{"formula": "O6Ti2Zr", "sg": "C2", "xc": "GGA-PBE", "heat of formation [eV per atom]": -3.05}
{"formula": "lead metaantimonate (PbSb2O6)", "sg": "P-31m", "case": "at a pressure of 1.5 GPa", "xc": "revPBE", "cell volume per atom [Å³/atom]": 15.2, "experiment": "PbSb2O6 (P-31m) at ambient pressure: volume 14.54 Å³/atom (diffraction)"}
{"formula": "Fe5Pt2Ni3", "sg": "P2/m", "case": "at 4 GPa", "xc": "GGA-PBEsol", "cell length a [Å]": 6.224, "unit-cell edge length b [Å]": 2.572, "unit cell dimension c [Å]": 7.593, "ρ [g/cc]": 11.99, "average nearest-neighbor distance ⟨d_NN⟩ [Å]": 2.469, "shortest Fe nearest-neighbour distance [Å]": 2.436}
{"formula": "GeSi2O6", "sg": "C222", "case": "-1% biaxial strain in the (001) plane", "xc": "PET-OMat-S (machine-learned potential)", "strain energy per atom [meV per atom]": 1.072, "direction-averaged in-plane stress σ_ip (positive for tension) [GPa]": -1.137}
{"formula": "theta-Al2Cu", "sg": "I4/mcm", "xc": "SevenNet-0 (machine-learned potential)", "cell volume per atom [Å³/atom]": 14.8, "experiment": "volume 14.96 Å³/atom (diffraction)"}
{"formula": "ideal beta-cristobalite GeO2", "sg": "Fd-3m", "xc": "revPBE", "cell volume per atom [Å³/atom]": 21.4, "experiment": "GeO2 (P42/mnm): volume 9.23 Å³/atom (diffraction)"}
{"formula": "AsCa3NbO7", "sg": "I4mm", "xc": "BLYP", "computed energy band gap [eV]": 0.00}
{"formula": "AlInGa2As4", "sg": "P-4m2", "xc": "HSE06@PBE", "computed energy band gap [eV]": 1.09}
{"formula": "L12 PdCu3", "sg": "Pm-3m", "case": "+2% biaxial strain in the (001) plane", "xc": "DFT-LDA", "cell volume per atom [Å³/atom]": 11.9, "experiment": "unstrained PdCu3 (Pm-3m): volume 12.56 Å³/atom (diffraction)"}
{"formula": "SiGe", "sg": "P1", "case": "at 2.5 GPa", "xc": "GGA-PBE", "cell volume per atom [Å³/atom]": 19.2}
{"formula": "CuAu-ordered silver indium selenide", "xc": "SevenNet-l3i5 (machine-learned potential)", "remark": "without LO-TO splitting", "highest Γ-point phonon frequency [cm^-1]": 186, "experiment": "AgInSe2 (I-42d): highest zone-centre phonon 219 cm⁻¹ (single crystal, polarised far-infrared reflectivity at room temperature)"}
{"formula": "AuY", "sg": "Pm-3m", "case": "in the unit cell of YCu", "xc": "BLYP", "electronic density of states near the Fermi level (within about 0.2 eV) [states/eV per atom]": 0.595, "average electron speed at the Fermi level [10⁵ m/s]": 6.242}
{"formula": "IrO4Rh", "sg": "Pmn21", "case": "uniaxially strained by +2.25% along [100]", "xc": "r2SCAN meta-GGA", "computed energy band gap [eV]": 0.00}
{"formula": "Ta3TiSi8", "sg": "C222", "xc": "LAK", "electronic density of states near the Fermi level (within about 0.4 eV) [states/eV per atom]": 0.271}
{"formula": "SnZrNb2S8", "sg": "P3m1", "xc": "r2SCAN+D3(BJ)-ATM", "electronic density of states near the Fermi level (within about 0.4 eV) [states/eV per atom]": 0.345}
{"formula": "SiGa", "sg": "I-4m2", "xc": "SCAN", "electronic density of states near the Fermi level (within about 0.2 eV) [states/eV per atom]": 0.401, "average electron speed at the Fermi level [10⁵ m/s]": 12.19}
{"formula": "O6SnSr2Zr", "sg": "C2/m", "xc": "r2SCAN+rVV10", "remark": "doubtful", "directionally averaged hole effective mass (harmonic mean) [m_e]": 2.071}
{"formula": "CoNi2Si6", "sg": "P-3m1", "case": "+1.5% biaxial strain in the (0001) plane", "xc": "GGA-PBE", "remark": "doubtful", "strain energy per atom [meV per atom]": 6.145}
{"formula": "F3HgMg", "sg": "Pm-3m", "xc": "r2SCAN meta-GGA", "heat of formation [eV per atom]": -2.65}
{"formula": "Ba2O6ScTa", "sg": "Pmm2", "case": "uniaxially strained by -3% along [100]", "xc": "B3LYP", "computed direct band gap [eV]": 3.519, "experiment": "unstrained Ba2O6ScTa (Fm-3m): band gap 4.66 eV (powder, diffuse reflectance)"}
{"formula": "Ga2STe", "sg": "R-3m", "xc": "GGA-PBEsol", "ρ [g/cc]": 5.965, "average nearest-neighbor distance ⟨d_NN⟩ [Å]": 2.706, "cell length a [Å]": 3.891, "unit cell dimension c [Å]": 19.05, "mean distance between the gallium site and the 6 closest atoms [Å]": 2.754}
{"formula": "PZT 50/50 (Pb2ZrTiO6)", "sg": "Pmm2", "case": "uniaxially strained by -3% along [010]", "xc": "GGA-PBEsol", "strain energy per atom [meV per atom]": 6.450, "stress along the uniaxial loading direction (positive for tension) [GPa]": -4.724}
{"formula": "HgMgS6Zn4", "sg": "R3m", "xc": "r2SCAN meta-GGA", "computed direct band gap [eV]": 1.579}
{"formula": "C6Mo3VW2", "sg": "P3m1", "xc": "MACE-MPA-0 (machine-learned potential)", "lowest ω_opt(Γ) (< 0 if imaginary) [cm^-1]": 63.12}